Computed values

Crystal, Symmetry, experiment, Method, Atomic volume [A^3/atom]
Eu2In, "Pnma, No. 62", volume = 35.63 Å³/atom (diffraction), GGA-PBE, 33.7
Ta5B3C, "P63/mcm, No. 193", -, r²SCAN, 12.2
La3CrAs5, P63/mcm, -, r2SCAN+rVV10, 22.8
CrN (chromium mononitride), "I4/mcm, No. 140", CrN (Fm-3m): volume = 8.92 Å³/atom (diffraction), r²SCAN, 11.6
KCrO2 (potassium chromite), "R3m, No. 160", KCrO2 (R-3m): volume = 11.97 Å³/atom (diffraction), GGA-PBE, 12.3
Na3Fe2SbO6, "C2/m, No. 12", "volume = 11.28 Å³/atom (298 K, diffraction)", GGA-PBE, 11.7
CoRuP, "Pnma, No. 62", -, r²SCAN, 12.6
Fe2OCl4, "Cm, No. 8", -, r2SCAN+U+rVV10, 22.3
MgP2O6 (magnesium metaphosphate), "C2/c, No. 15", -, PBE0, 11.9
TlSr2O3Cl, "P-6m2, No. 187", -, r²SCAN, 19.8
NiMnO3, Im-3, -, r²SCAN, 9.2
HgIBr, P212121, -, r²SCAN, 38.9